RbAuI3 (No. 12) by HSEsol → calculated least direct gap 1.39 eV
cubic TlI by HSE06, corrected for spin-orbit coupling → calculated least direct gap 2.31 eV [expt.: TlI (Cmcm): band gap 2.87 eV (single crystal, 2 K, polarised reflectance)]
ZrSiO4 (I41/amd), on the r2SCAN structure by CAM-B3LYP → calculated least direct gap 10.10 eV
cubic double perovskite Ba2MgWO6, on the r2SCAN structure by G0W0@r2SCAN → calculated least direct gap 4.92 eV